Simulation summary

Q: What does HSE06 give for Na2TiO3 in C2/c?
A: The computed band gap is 5.33 eV.

Task: estimate the HSE06 result for PbCl2 in P63mc.
Answer: computed band gap 4.63 eV
Experimentally, PbCl2 (orthorhombic, Pnma) has a band gap of 4.86 eV (5 K, from n=1 and n=2 excitons, assumed hydrogenic, exciton series).

Task: estimate the r2SCAN result for Pd2AuIn4Ga2 in #12.
Answer: computed band gap 0.00 eV

Q: What does HSE06 give for CaAgSeF in #129?
A: The computed band gap is 2.05 eV.

Task: estimate the GW (G0W0 from r2SCAN) result for CdSb-type zinc monoarsenide.
Answer: computed band gap 0.87 eV
Experiment gives it a band gap of 0.9 eV (diffuse reflectance).

Task: estimate the r2SCAN+U result for Hg2MnTeO6 in #148.
Answer: computed band gap 0.00 eV

Task: estimate the HSE06 result for KNaMg2F6 in #225.
Answer: computed band gap 8.69 eV

Q: What does HSE06 give for Mn2OF5 in P1?
A: The computed band gap is 2.59 eV.

Q: What does HSE06 give for α-lithium aluminum hexahydride?
A: The computed band gap is 4.70 eV.

Q: What does HSE06 give for SrGaO(BO3) in #146?
A: The computed band gap is 5.25 eV.

Q: What does r2SCAN+U give for CoMnO2 in P-4m2?
A: The computed band gap is 0.97 eV.

Task: estimate the r2SCAN+rVV10 result for VPSO7 in #4.
Answer: computed band gap 0.95 eV

Q: What does r2SCAN give for Na6CuPd2O6 in #65?
A: The computed band gap is 0.93 eV.

Q: What does HSEsol give for CsNaP3 in #69?
A: The computed band gap is 1.18 eV.

Task: estimate the HSE06 result for barium zinc tungstate in #225.
Answer: computed band gap 4.59 eV

Task: estimate the HSE06 result for LiAgAl2Te4 in #82.
Answer: computed band gap 2.78 eV

Q: What does r2SCAN+U give for olivine iron phosphate in #62?
A: The computed band gap is 2.75 eV.

Q: What does r2SCAN+rVV10 give for magnesium metaborate in #15?
A: The computed band gap is 5.86 eV.

Q: What does an optimally tuned hybrid with spin-orbit coupling give for Cs2RbBr3 in P4/mmm?
A: The computed band gap is 7.45 eV.

Q: What does GW (G0W0 from r2SCAN) give for Li3LaP2 in #164 (start: r²SCAN)?
A: The computed band gap is 1.04 eV.

Q: What does r2SCAN give for Zr4Rh in #87?
A: The computed band gap is 0.00 eV.

Task: estimate the HSE06 result for AgSc2AsTe2 in P-3m1.
Answer: computed band gap 0.00 eV

Q: What does HSE06 give for Fe3CrO6 in #155?
A: The computed band gap is 3.36 eV.

Q: What does HSE06 give for Na2ThF6 in #150?
A: The computed band gap is 9.06 eV.

Task: estimate the r2SCAN+rVV10 result for Mn2TiO6 in #1.
Answer: computed band gap 1.45 eV

Q: What does r2SCAN give for Rb4CdV5O15Cl in #75?
A: The computed band gap is 2.41 eV.

Q: What does DD-RSH-CAM with spin-orbit coupling give for K2BaSrAs2 in #11?
A: The computed band gap is 2.19 eV.

Q: What does HSE06 give for Hg3S2Cl2 in #22?
A: The computed band gap is 3.38 eV.
As measured, Hg3S2Cl2 (I213) has a band gap of 2.56 eV (indirect).

Task: estimate the r2SCAN+rVV10 result for Nb2W7S in #129.
Answer: computed band gap 0.00 eV

Q: What does PBE give for Sr5I2O12 in #1 (spin-unpolarized)?
A: The computed band gap is 2.46 eV.

Task: estimate the HSE06 result for potassium alanate in #15.
Answer: computed band gap 5.56 eV

Q: What does r2SCAN give for WRu3Ga2 in #164?
A: The computed band gap is 0.00 eV.